DFT results

According to vdW-DF3-opt2, trigonal cesium antimony chloride (space group P321) has a volume of 32 Å³/atom. Experimentally, it has a volume of 33.68 Å³/atom (diffraction).
According to PBE0, rubidium metaborate (space group R-3c) has a volume of 17 Å³/atom. Measurements on RbBO2 (R-3c) find a volume of 16.12 Å³/atom (293 K, diffraction).
According to DFT-PBE, cyanospinel potassium tetracyanocadmate has a volume of 25 Å³/atom. Experimentally, it has a volume of 24.06 Å³/atom (diffraction).
At the DFT-HSE06 level, L21 Pd2ZrSn shows a volume of 18 Å³/atom.